First-principles data

DFT-PBE gives a K2PtS2(010) slab in Immm (film 13.7 angstroms in thickness) an electron affinity χ of 3.35 eV.
DFT-PBE predicts that LuScAs2 in P4/mmm has an average DOS within approximately ±0.4 eV of the Fermi level of 0.138 states/eV per atom.
DFT-PBEsol predicts that a Sn-on-As substitution in rocksalt lanthanum monoarsenide in Fm-3m (12.5% Sn doping) (remark: doubtful) has an average DOS within approximately ±0.4 eV of the Fermi level of 0.357 states/eV per atom.
DFT (LDA) predicts that a hafnium zirconate(010) slab in P2_1/m (film 7.2 angstroms in thickness) (remark: doubtful: it includes the strain energy of another functional's geometry) has a specific surface energy of 1.31 J m⁻².
HSEsol gives a neutral missing N atom (site 3 of 8) in SiGe5N8 in Pm (supercell of 28 atoms) (remark: doubtful) a total spin magnetic moment of the cell of 0.001 Bohr magnetons and a largest single-site spin moment (m_max) of 0.000 Bohr magnetons.
DFT-PBEsol gives an As-on-Si substitution (site 2 of 4) in C3Si2 in R3m (1 out of 28) a theoretical gap between the highest occupied and lowest unoccupied levels of 0.000 eV.
r2SCAN+SOC gives Th2SiGe in Pmc2_1 an average DOS within approximately ±0.2 eV of the Fermi level of 0.451 states/eV per atom.
PBE+D3 predicts that a two-dimensional crystal of In3Se2S in Cm (1 layer thick) (remark: doubtful) has an electron affinity χ of 4.32 eV.
rev-vdW-DF2 predicts that a neutral missing Mn atom in manganese thiophosphate in C2/m (supercell of 30 atoms) has a total spin magnetic moment of the cell of 3 Bohr magnetons and a largest single-site spin moment (m_max) of 4.158 Bohr magnetons.
DFT-PBEsol gives ZrNi4As2 in P4_2/mnm an average DOS within approximately ±0.4 eV of the Fermi level of 0.722 states/eV per atom.
PET-OMat-S (machine-learned potential) predicts that a chalcopyrite Ga2PAs(110) slab (film 13.7 angstroms in thickness) has a specific surface energy of 0.63 J m⁻².
MACE-MPA-0 (machine-learned potential) predicts that W substituting for Na in Na2Au in I4/mcm (1 in 16) has a substitutional energy of 4.36 eV.
WC predicts that a Cr3Te(110) slab in Fm-3m (film 8.3 angstroms in thickness) (remark: doubtful) has a magnetic moment of 0.17 μB per atom.
Experimentally, HgS (F-43m) has an optical gap of 0.54 eV (film, absorption edge from transmission and reflection). DFT-PBEsol gives a zincblende mercury(II) sulfide(110) slab (film 10.4 angstroms in thickness) a theoretical Eg (direct) of 0.504 eV.
revTPSS predicts that NbWMo2Ge4Si4 in P1 (remark: doubtful: it includes the strain energy of another functional's geometry) has a ΔHf of -0.43 eV/atom.
PBE+D3(BJ) predicts that a two-dimensional crystal of WMoS3Se in Cm (1 layer thick) has a cleaving energy of 0.55 J m⁻².